DFT results

crystal & space group & case & observed & theory & calculated bandgap [eV] \\
\hline
LaO3Sc & No. 156 & - & LaO3Sc (Pnma): band gap = 6.0 eV (onset of optical conductivity) & HSE06 & 5.20 \\
double perovskite La2MgO6Ti & - & ε_[100] = +2%, uniaxial & - & PBE & 3.17 \\